DFT results

niobium (space group Fd3̄m)
functional: r²SCAN
lattice parameter a: 7.655 Å
volumetric mass density: 8.253 g/cm3
mean distance to the closest neighbouring atom: 2.862 Å
experiment: Nb (Im-3m): density = 8.58 g/cm³ (298 K, from structural data)

tin sulfide Sn₃S (space group Pmm2), (001) biaxial strain, ε = +2%
functional: r²SCAN
lattice parameter a: 4.325 Å
unit-cell parameter b: 5.982 Å
lattice constant c: 4.293 Å
volumetric mass density: 5.805 g/cm3
mean distance to the closest neighbouring atom: 2.834 Å
minimum first-shell distance around Sn: 2.677 Å

manganese aluminum (space group P4/mmm)
functional: GGA-PBEsol
lattice parameter a: 2.726 Å
lattice constant c: 3.437 Å
volumetric mass density: 5.325 g/cm3
mean distance to the closest neighbouring atom: 2.583 Å
minimum first-shell distance around Mn: 2.583 Å
maximum first-shell bond length around manganese: 2.726 Å
experiment: a = 2.773, c = 3.608 Å (powder, synchrotron X-ray diffraction); MnAl (τ (L1_0), P4/mmm): density = 5.2 g/cm³

HfTiNi₂Cu₂In₂ (space group I4̄)
functional: r²SCAN
lattice parameter a: 6.312 Å
lattice constant c: 12.55 Å
volumetric mass density: 9.308 g/cm3
mean distance to the closest neighbouring atom: 2.596 Å

ZnZrF6 (space group P-31c)
functional: r²SCAN
lattice parameter a: 5.113 Å
lattice constant c: 9.635 Å
volumetric mass density: 4.119 g/cm3
mean distance to the closest neighbouring atom: 2.021 Å

GeSi₅ (space group P3m1)
functional: r²SCAN
lattice parameter a: 3.854 Å
lattice constant c: 19.12 Å
volumetric mass density: 2.877 g/cm3
mean distance to the closest neighbouring atom: 2.365 Å
minimum first-shell distance around Si: 2.359 Å
maximum first-shell bond length around silicon: 2.414 Å

C₂₂H₁₄N₂ (space group P2₁/c), external pressure of 2 GPa
functional: HSE06+D3
lattice parameter a: 9.124 Å
unit-cell parameter b: 5.058 Å
lattice constant c: 14.79 Å
volumetric mass density: 1.595 g/cm3
mean distance to the closest neighbouring atom: 1.154 Å
minimum first-shell distance around C: 1.077 Å

indium gallium aluminum nitride InGa₃Al₂N₆ (space group C222), (001) biaxial strain, ε = -2%
functional: r²SCAN
lattice parameter a: 4.448 Å
unit-cell parameter b: 13.33 Å
lattice constant c: 4.634 Å
volumetric mass density: 5.583 g/cm3
mean distance to the closest neighbouring atom: 1.922 Å
minimum first-shell distance around N: 1.888 Å

Cu₂ZnGeSTe₃ (space group Cm), (001) biaxial strain, ε = +2.4%
functional: r²SCAN
lattice parameter a: 8.427 Å
unit-cell parameter b: 8.503 Å
lattice constant c: 7.011 Å
volumetric mass density: 5.583 g/cm3
mean distance to the closest neighbouring atom: 2.420 Å
minimum first-shell distance around Cu: 2.288 Å

Bi₂TeO₆ (space group Aea2)
functional: r²SCAN
lattice parameter a: 5.385 Å
unit-cell parameter b: 16.70 Å
lattice constant c: 5.395 Å
volumetric mass density: 8.785 g/cm3
mean distance to the closest neighbouring atom: 2.046 Å
minimum first-shell distance around O: 1.870 Å

yttrium indium selenide YInSe₃ (space group R3m)
functional: r2SCAN+D3(BJ)
lattice parameter a: 4.138 Å
lattice constant c: 28.94 Å
volumetric mass density: 5.113 g/cm3
mean distance to the closest neighbouring atom: 2.652 Å

Rb3ReH6 (space group Fm-3m)
functional: r²SCAN
lattice parameter a: 8.877 Å
volumetric mass density: 4.261 g/cm3
mean distance to the closest neighbouring atom: 2.143 Å